Calculated properties

crystal; symmetry; theory; result; experimental value
orthorhombic CoPt; Cmcm; r²SCAN; formation enthalpy -0.11 eV/atom; CoPt (P4/mmm): formation enthalpy -25 kJ/mol (thermochemical compilation)
hexagonal Zr₆PtAl₂; P-62m; r²SCAN; "spectral position of the reflectivity minimum 520 nm; reflectance at the dip minimum 52 %"; -
C12H14CaN8; P21/c; r2SCAN + spin-orbit coupling; r2SCAN-calculated gap including spin-orbit effects 4.35 eV; -
cubic MgNi₃B; Pm-3m; r²SCAN; "spectral position of the reflectivity minimum 430 nm; reflectance at the dip minimum 41 %"; -